formula & symmetry & theory & remark & result & observed \\
\hline
trigonal SrMg2As2 & P-3m1 & DFT-PBE & - & enthalpy of formation -1.0 eV per atom & - \\
tetragonal Ti2Sn & I4/mmm & DFT-PBE & - & atomic volume 19 Å^3/atom & Ti2Sn (P63/mmc): volume 17.81 Å³/atom (diffraction) \\
monoclinic RuAsPo & P21/c & DFT-HSE06 & - & calculated electronic band gap 1.1 eV & - \\
orthorhombic Mn4Rh & Cmmm & DFT-r2SCAN & - & density 7.61 g/cm3; energy relative to competing phases 13 meV/atom; cohesion energy 3.92 eV per atom; Fermi-level density of states 0.47 per eV per atom & - \\
trigonal Fe3Ir4Al & P-3m1 & DFT-r2SCAN & - & enthalpy of formation -0.4 eV per atom & - \\
orthorhombic ordered Cs0.2K0.8Br & Immm & DFT-r2SCAN & - & atomic volume 39 Å^3/atom & - \\
BaNiF6 & R-3m & r2SCAN+U & - & enthalpy of formation -2.7 eV per atom & - \\
monoclinic FeCrO2(OH)2 & Pm & r2SCAN+rVV10 & - & maximum local magnetic moment 3.86 μB; volume magnetization μ0M 0.33 T; min(E_non-FM) − EFM -59 meV per magnetic atom & - \\
NdCu2O4 & C2/c & DFT-PBE & 4f moments left out & magnetic moment 0.0 μB per atom & - \\
trigonal RbNa3SnO3 & P-3 & DFT-r2SCAN & - & density 2.94 g/cm3; cohesion energy 3.44 eV per atom & - \\
monoclinic AuCrF5 & C2/c & r2SCAN+U & - & density 6.00 g/cm3; energy relative to competing phases 60 meV/atom & - \\
oldhamite (calcium sulphide) & - & HSEsol & - & calculated direct band gap 4.18 eV; density 2.66 g/cm3; energy relative to competing phases -378 meV/atom & smallest direct gap 5.34 eV, density 2.61 g/cm³ (cubic, theoretical density) \\